Simulation summary

AlCu [P-6m2], +2.4% biaxial strain in the (0001) plane, other dimensions held by EAM (force field) (remark: doubtful: it relaxed to a cell whose proportions differ from the given one's by over 8%; without LO-TO splitting) -> top zone-centre optical mode 269 cm⁻¹
Al4N3P [Amm2, no. 38] by PET-OMat-S (machine-learned potential) (remark: without LO-TO splitting) -> top zone-centre optical mode 648 cm⁻¹
Ba2YNbO6 [Fm-3m], +1% biaxial strain in the (111) plane by DFT-PBEsol (remark: without LO-TO splitting) -> top zone-centre optical mode 795 cm⁻¹ [experimental value: unstrained Ba2YNbO6 (Fm-3m): highest zone-centre phonon 806 cm⁻¹ (powder, Raman)]
strontium hafnate (SrHfO3) [Cmcm, no. 63] by DFT-PBEsol (remark: without LO-TO splitting) -> top zone-centre optical mode 822 cm⁻¹
Co3CdO4 [Pm, no. 6] by MACE-MPA-0 (machine-learned potential) (remark: not the ground state; without LO-TO splitting) -> top zone-centre optical mode 499 cm⁻¹
GeSi8C3 [Cm] by PET-MAD-S 1.6 (machine-learned potential) (remark: without LO-TO splitting) -> top zone-centre optical mode 787 cm⁻¹
InGaAlSb3 [Imm2], +1% uniaxial strain along [001], other dimensions held by PET-MAD-S 1.6 (machine-learned potential) (remark: without LO-TO splitting) -> top zone-centre optical mode 314 cm⁻¹
ordered Mg0.5Zn0.5O [P-4m2, no. 115], +2% equibiaxial strain in (001), other strain components zero by DFT-PBE (remark: without LO-TO splitting) -> top zone-centre optical mode 482 cm⁻¹
ordered Sc0.5In0.5N [P4/mmm, no. 123] by DFT-PBEsol (remark: without LO-TO splitting) -> top zone-centre optical mode 507 cm⁻¹
SrAsFeSnO6 [R3, no. 146] by PET-OMat-S (machine-learned potential) (remark: without LO-TO splitting) -> top zone-centre optical mode 713 cm⁻¹
chromium(III) chloride (CrCl3), freestanding sheet, biaxially strained in plane by +3% by DFT-PBEsol (remark: without LO-TO splitting) -> top zone-centre optical mode 367 cm⁻¹
ZrS2, sheet, -1.5% uniaxial strain along a shortest lattice vector by PET-MAD-S 1.6 (machine-learned potential) (remark: without LO-TO splitting) -> top zone-centre optical mode 343 cm⁻¹
ZrTa2C3 [P-3m1], +2.4% uniaxial strain along [0001], other dimensions held by PET-OMAD-S (machine-learned potential) (remark: without LO-TO splitting) -> top zone-centre optical mode 648 cm⁻¹
ordered Sn0.1Ge0.9 [Imm2, no. 44] by MACE-MPA-0 (machine-learned potential) (remark: without LO-TO splitting) -> top zone-centre optical mode 262 cm⁻¹
TaSiC2 [P3m1, no. 156] by SevenNet-0 (machine-learned potential) (remark: without LO-TO splitting) -> top zone-centre optical mode 829 cm⁻¹
Ga2B3N3As2 [Cm, no. 8] by PET-MAD-S 1.6 (machine-learned potential) (remark: without LO-TO splitting) -> top zone-centre optical mode 1005 cm⁻¹